When unstrained CdP2 (Pna21) is measured, the volume is 23.07 Å³/atom (diffraction). HSE06 predicts that alpha-CdP<sub>2</sub> (+2.4% biaxial strain parallel to (001)) has a volume of 24.1 Å^3/atom.